When Rb1 Se4 Te1 Tl1 (Cm) is calculated with r²SCAN, the mass density is 5.480 g/cc, the average distance from each atom to its closest neighbor is 2.731 Å, the cell parameter a is 10.87 Å, the lattice parameter b is 8.694 Å, the c is 5.210 Å and the lattice angle β of the conventional cell is 115.5 °.
When Bi2 In5 Sb1 Sn1 Te1 (P1) is calculated with PBEsol, the isotropic shear modulus μ (Hill approximation) is 15.94 GPa, the polycrystalline Young's modulus (Hill) is 41.76 GPa, the Γ-point frequency of the computational cell's topmost phonon branch is 181.2 1/cm, the mixing enthalpy with respect to P1 In$_{5}$SnSb$_{3}$Te and P1 In$_{5}$SnBi$_{3}$Te is 0.592 meV per atom, the ν$_{VRH}$ is 0.310 and the longitudinal sound velocity v$_{l}$ (polycrystalline) is 3.056 km s⁻¹.
When Ca$_{2}$CrMoO$_{8}$ (calcium chromium molybdenum oxide) (I$\bar{4}$m2) is calculated with PET-OMAD-S (machine-learned potential), the bulk modulus B$_{0}$ is 75 GPa.
We ran r²SCAN on Cd2 Mg2 S1 Se2 Te1 (Amm2) and found that its ε$_{s}$ is 8.
We ran HSE06 on MAX-phase Zr$_{2}$InN (ε_[0001] = +1.5%, uniaxial) (remark: without LO-TO splitting) and found that its highest optical phonon frequency at Γ is 528 1/cm.
We ran LDA on B11 TiAg (P4/nmm) (ε_[110] = +2.4%, uniaxial) and found that its calculated E$_{gap}$ is 0.0 eV.
When NbWGe (niobium tungsten germanide) (P$\bar{6}$2m) is calculated with PET-OMAD-S (machine-learned potential) (remark: without LO-TO splitting), the highest optical phonon frequency at Γ is 312 1/cm.
We ran revM06 on Hg$_{3}$ZnSe$_{4}$ (mercury zinc selenide) (I$\bar{4}$2m) and found that its calculated lowest direct band-gap energy E$_{dir}$ is 1.768 eV.
When La3Zn2Si (Cmmm) is calculated with BEEF-vdW, the E$_{f}$ is -0.4 eV/atom.
We ran TPSS on Li2 Pb1 S2 Se2 Sn1 (C2) and found that its average volume per atom is 24 A^3/atom.
When LiYS$_{2}$ (lithium yttrium sulfide) (I4$_{1}$/amd) is calculated with LDA, the calculated lowest direct band-gap energy E$_{dir}$ is 1.673 eV.
When Ag2CdI4 (I-42m) (+2.4% biaxial strain in the (100) plane) is calculated with r²SCAN, the average volume per atom is 39 A^3/atom.
When Al1 S1 Sb1 Si1 (P3m1) is calculated with HSE06+D3(BJ), the average electron effective mass is 0.41 mₑ.
When Sn$_{5}$C (tin carbide) (P3m1) is calculated with vdW-DF, the average volume per atom is 32 A^3/atom.
When NiBi$_{2}$ intermetallic (C2/m) (ε_[001] = +2.4%, uniaxial) is calculated with r²SCAN, the cell parameter a is 12.96 Å, the lattice parameter b is 4.033 Å, the c is 5.695 Å, the mass density is 10.81 g/cc, the average distance from each atom to its closest neighbor is 2.673 Å and the minimum first-shell coordination distance d$_{min}$ of Bi is 2.702 Å.
When MgZnO$_{2}$ (magnesium zinc oxide) (P4/mmm) (ε_[110] = +3%, uniaxial) is calculated with LDA, the average volume per atom is 9 A^3/atom.
We ran PET-OMAD-S (machine-learned potential) on LaMgSi (lanthanum magnesium silicide) (I4$_{1}$md) and found that its isotropic shear modulus μ (Hill approximation) is 39.40 GPa, its polycrystalline Young's modulus (Hill) is 97.29 GPa, its single-crystal elastic constant C11 is 126.7 GPa, its single-crystal elastic constant C12 is 18.46 GPa, its single-crystal elastic constant C13 is 31.09 GPa and its single-crystal elastic constant C33 is 137.3 GPa.
When Hg2 Mg2 Se1 Te3 (P$\bar{4}$m2) is calculated with r²SCAN+rVV10, the directional harmonic mean hole mass ⟨1/m$_{h}$*⟩⁻¹ is 0.255 mₑ.
We ran HSE06 on LuPd2Sn (Fm-3m) (+1.5% shear strain between [001] and [110]) and found that its calculated E$_{gap}$ is 0.0 eV. Experiment gives unstrained LuPd2Sn (Fm-3m) a band gap of 0 eV (a metal, no gap).
When ScZr$_{2}$ intermetallic (I4/mmm) is calculated with MACE-MPA-0 (machine-learned potential), the wavenumber of the lowest-lying optical phonon at the Brillouin zone centre (negative if imaginary) is 90.79 1/cm.
When Pb5 S1 Se3 Te1 (I4mm) is calculated with r²SCAN, the wavenumber of the lowest-lying optical phonon at the Brillouin zone centre (negative if imaginary) is -60.94 1/cm.
When Hf$_{2}$RuCu intermetallic (Fm$\bar{3}$m) (ε_[110] = -0.8%, uniaxial) is calculated with r²SCAN, the density of states within about 0.2 eV of the Fermi energy is 0.670 states/eV per atom, the ⟨v$_{F}$⟩ is 3.881 10⁵ m/s, the ΔE vs. the undeformed cell is 0.467 meV per atom and the σ$_{uniaxial}$ (tensile > 0) is -1.132 GPa.
We ran SCAN on Ti3C2 (C2/m) (remark: doubtful: it includes the strain energy of another functional's geometry) and found that its E$_{f}$ is -0.9 eV/atom.
When NiAu$_{2}$Zn intermetallic (Fm$\bar{3}$m) is calculated with PET-OMat-S (machine-learned potential), the single-crystal elastic constant C11 is 139.3 GPa, the single-crystal elastic constant C12 is 140.1 GPa and the single-crystal elastic constant C44 is 66.91 GPa.
We ran PET-MAD-S 1.6 (machine-learned potential) on BaCa2PBi (P4mm) and found that its E$_{f}$ is -1.2 eV/atom.
We ran r²SCAN+rVV10 on TaNb$_{2}$TiC$_{4}$ (tantalum niobium titanium carbide) (P3m1) (remark: doubtful) and found that its density of states within about 0.2 eV of the Fermi energy is 0.439 states/eV per atom.
When Cl2 La2 S1 Se1 (Pmn2$_{1}$) is calculated with optB88-vdW, the average electron effective mass is 0.76 mₑ.
When NiSnGe (nickel tin germanide) (F$\bar{4}$3m) is calculated with HSE06, the average volume per atom is 18 A^3/atom.
We ran PBEsol on Ba3InO (Pm-3m) and found that its E$_{f}$ is -1.3 eV/atom.
We ran PBEsol on Cu$_{2}$ZnPbTe$_{4}$ (copper zinc lead telluride) (I$\bar{4}$2m) (remark: without LO-TO splitting) and found that its highest optical phonon frequency at Γ is 193 1/cm.
We ran r²SCAN+D3(BJ) on YBiO2I2 (P4mm) and found that its calculated E$_{gap}$ is 2.3 eV.
We ran r²SCAN+rVV10 on Br6 Ge2 Sr1 (C2/m) and found that its calculated lowest direct band-gap energy E$_{dir}$ is 2.899 eV.